DFT results

Calculations on rock-salt calcium selenide with GW (G₀W₀@r2SCAN) yield a calculated min. direct gap of 5.02 eV, a QP renormalization factor Z_VBM of 0.79, a Z factor at the conduction band edge of 0.81, a calculated Eg (with SOC) of 3.87 eV and a calculated smallest same-k valence-to-conduction gap with SOC of 4.91 eV. Experiment gives CaSe (Fm-3m) a smallest direct gap of 4.9 eV (NaCl structure, 2 K, at X) and a band gap of 3.85 eV. Calculations on Pa2S5 (space group C2/c) with HSE06 yield a calculated min. direct gap of 1.06 eV, a calculated Eg (with SOC) of 0.94 eV and a calculated smallest same-k valence-to-conduction gap with SOC of 0.94 eV. With r²SCAN, we obtain for CsBaHgF6 (space group Imma) a calculated min. direct gap of 0.99 eV and a calculated Eg (with SOC) of 0.95 eV. With HSE06, we obtain for BaAl2Te4 (space group Cccm) a calculated min. direct gap of 2.40 eV, a calculated Eg (with SOC) of 2.03 eV and a calculated smallest same-k valence-to-conduction gap with SOC of 2.31 eV.